LaFeNb2O7Cl [P4/mmm] was studied in PBEsol, where its net magnetization equals 0.35 Bohr magnetons per atom.

NbCo3 [I4/mmm] (under 6 GPa) was studied in PBEsol, where its atomic volume equals 11.4 Å³/atom.

Within PBEsol, FePtPdNi [P2/m] is found to have an enthalpy of formation of -0.05 eV per atom.

Ba2Ir3Pt [Cm] was studied in PBEsol, where its mean density of states in a window of roughly ±0.4 eV centred on EF equals 0.909 states/eV per atom and its ΔE relative to the R-3m configuration equals -1.732 meV atom⁻¹.

Ba2BiH [P4/nmm] was studied in vdW-DF3-opt2, where its harmonic mean of the directional hole effective masses equals 0.260 m_0, its G_VRH equals 20.61 GPa, its modulus of elasticity (Hill average) equals 50.57 GPa, its elastic stiffness constant C11 equals 58.76 GPa and its elastic stiffness constant C12 equals 18.27 GPa.

Ta3Co7NiAl [P3m1] was studied in PBEsol, where its calculated energy band gap equals 0.00 eV.

Experimentally, unstrained CuAlO2 (R-3m) has a volume of 10.04 Å³/atom (diffraction). delafossite copper aluminum oxide [R-3m] (under uniaxial strain of +2% in the [1-100] direction) was studied in PBEsol, where its atomic volume equals 10.1 Å³/atom.

Within HSE06, Ti2PSb [P6_3/mmc] (under uniaxial strain of +1% in the [11-20] direction) is found to have a calculated energy band gap of 0.00 eV.

Nb2ZrSe4Te2 [P-3m1] was studied in rev-vdW-DF2, where its atomic volume equals 24.4 Å³/atom.

Within optPBE-vdW, Pb2SnS3 [Amm2] (under uniaxial strain of -1% in the [001] direction) is found to have a calculated Eg (direct) of 0.814 eV.

Measurements on CdTiO3 (α) find a formation enthalpy of -294.42 kcal/mol (298 K). ferroelectric perovskite cadmium titanate [Pna2_1] was studied in PBEsol, where its enthalpy of formation equals -2.34 eV per atom.

Within MACE-MPA-0 (machine-learned potential), TiWSi4 [P4/nmm] is found to have a G_VRH of 125.8 GPa, a modulus of elasticity (Hill average) of 308.7 GPa, an elastic stiffness constant C11 of 295.4 GPa, an elastic stiffness constant C12 of 154.4 GPa, an elastic stiffness constant C13 of 94.43 GPa and an elastic stiffness constant C33 of 421.8 GPa.

Mg6SnSSe6 [R3m] was studied in r2SCAN, where its Debye temperature from elastic constants equals 371.8 K.

Ti5Mo4 [P-3m1] (-1.2% biaxial strain in the (10-10) plane) was studied in PET-OMat-S (machine-learned potential), where its E_strained − E_unstrained equals 1.697 meV atom⁻¹ and its average in-plane stress (tensile positive) equals -1.554 GPa.

Within r2SCAN, MgZnSn2As4 [Ama2] is found to have a density of 4.904 g/cm3, a mean nearest-neighbour distance of 2.509 Å, a unit-cell parameter a of 8.422 Å, a b-axis lattice constant of 8.420 Å and a lattice parameter c of 11.97 Å.

Within rev-vdW-DF2, HfTiZr4Si4 [P4/m] is found to have a mean density of states in a window of roughly ±0.2 eV centred on EF of 0.892 states/eV per atom.

Cu7Al [Fm-3m] was studied in SG4, where its atomic volume equals 11.7 Å³/atom.

Within r2SCAN, BiGaTe3 [R3m] is found to have an enthalpy of formation of 0.03 eV per atom.

Within r2SCAN, TiMoInC [P63mc] is found to have an enthalpy of formation of -0.51 eV per atom.

Within rVV10, EuRuAs [P4/nmm] is found to have a calculated energy band gap of 0.00 eV.

OsO2F4 [P6_1] (+1% (0001) biaxial strain) was studied in PET-OMAD-S+D3(BJ) (machine-learned potential), where its atomic volume equals 14.4 Å³/atom.

Within PBEsol, CaHfN2 [P4/nmm] is found to have a ⟨ε∞⟩ of 6.770 and a direction-averaged n(0) of 2.602.

silver gallium sulfide [R-3m] (sheared by +2.25% between the [11-20] and [1-100] axes) was studied in HISS, where its electron band mass equals 0.32 m_0.

A 2D form of WMo2S6 (+4.5% in-plane biaxial strain) was studied in TASK, where its calculated Eg (direct) equals 0.813 eV.